VASP (PBEsol, Makov-Payne) gives an uncomplexed tin point defect in HfO₂ with μ(O) at −1 eV relative to its reference a thermal trap depth of the first electron of 0.444 eV, an optical depth of the first trapped electron of 1.40 eV and an E_bind of 0.000 eV. DFT (PBEsol) gives Cl on strained Si(111) (ε = −1%) (remark: counted from the hydrogen-terminated face) an induced surface stress of -0.338 N/m. VASP (PBE) gives the cation-first junction between MgZnCd₂Se₄ and underlying GaInAs₂ held at +0.25% strain (remark: positive if it keeps its carrier in the second material) a valence-band discontinuity ΔEV of 1.30 eV. DFT (r2SCAN) predicts that NaCuZnS2 (P3m1) has a mean atomic volume of 18 Å3/atom. r2SCAN+rVV10 gives PbHfS₃ (Pnma) a mean atomic volume of 23 Å3/atom. Experimentally, it has a volume of 23.40 Å³/atom (diffraction). Our DFT code (PBEsol) gives SiO2: α-quartz with 2 N and 1 O added, structure f19abd an energy relative to the initial configuration of -1.17 eV. DFT (r2SCAN) gives ThCuAu₂ (Pmmn) a mean atomic volume of 21 Å3/atom. VASP (PBE, half hole) predicts that the HO–Si(O)–Si–CCH surface dimer under −0.5% strain has a 2p core-level shift (CLS) of the left silicon atom of 1.12 eV and a Si 2p XPS shift of the right-hand atom of 0.35 eV. DFT (r2SCAN) gives the (10-12) surface of ScAl₃C₃ (P6₃/mmc) a surface energy per unit area of 2.3 J m⁻². DFT (r2SCAN) gives SrSF (I4/mmm) an E_f of -2.9 eV atom⁻¹. PBEsol against the same mixture gives Os4B5 (P63/mmc) (compare: mixture) a formation energy with respect to competing phases (PBEsol) of -6 meV atom⁻¹. r2SCAN+rVV10 gives Sn2TeO7 (I-42d) a mean atomic volume of 12 Å3/atom. r2SCAN+rVV10 gives YCuTe2 (P3m1) a mean atomic volume of 28 Å3/atom. a hydrogen-like model (on r2SCAN's band mass) predicts that a hydrogen interstitial (Hᵢ) in calcium indate (CaIn₂O₄) (Fd-3m) has a donor ionisation energy E_CBM − ED from the DD-RSH-CAM hybrid functional of 0.05 eV and a depth of the deepest CTL from the closest band edge (DD-RSH-CAM functional) of 0.05 eV. learned potential, on a structure that it relaxed and DFT didn't gives the (210) surface of CoNiGa₂ (Fm-3m) an E_ads(H) (MLIP relaxation and energy) of -0.44 eV, a CH₃ adsorption energy from relaxation with a machine-learned potential of 0.40 eV and an adsorption energy difference E_ads(H) − E_ads(CH₃) from MLIP relaxations of -0.83 eV. DFT (PBEsol) predicts that the cation-first junction between Ga₃InP₃As and underlying GaAs held at −1% strain has a strain magnitude in the barrier of 0.0127 %. r2SCAN+rVV10 predicts that TlMgGaS₄ (I-4) has a net magnetization of 0.0 Bohr magnetons per atom. DFT (r2SCAN) predicts that TmRh₆P₄ (P-6) (remark: 4f moments left out) has a net magnetization of 0.0 Bohr magnetons per atom. DFT (r2SCAN) gives LaThN₂ (P6₃/mmc) an E_f of -1.7 eV atom⁻¹. DFT (r2SCAN) predicts that calcium silicon nitride (CaSiN₂) (Pna2₁) has an E_f of -1.4 eV atom⁻¹. DFT (PBE) predicts that Th₃GeS₂ (I4/mmm) has a net magnetization of 0.0 Bohr magnetons per atom. DFT (r2SCAN) predicts that LaNi₄In (F-43m) has a net magnetization of 0.0 Bohr magnetons per atom. DFT (r2SCAN) gives indium(III) hydroxide (In(OH)₃) (R-3) a mean atomic volume of 9 Å3/atom. DFT (r2SCAN) gives CaMg₂Cl₆ (P-31m) a r2SCAN electronic dielectric constant of 2.72.